- rhombohedral Ge$_{5}$Si$_{3}$C$_{2}$ (R3m, #160): r²SCAN calculated bandgap energy 0.00 eV
- trigonal Ce$_{2}$O$_{2}$Te (P$\bar{3}$m1, #164): HISS (remark: doubtful) calculated bandgap energy 2.16 eV; vs measured: Ce2O2Te (I4/mmm): optical gap = 2.1 eV (roughly, at an unstated temperature, from a diffuse-reflectance Tauc plot, on a powder)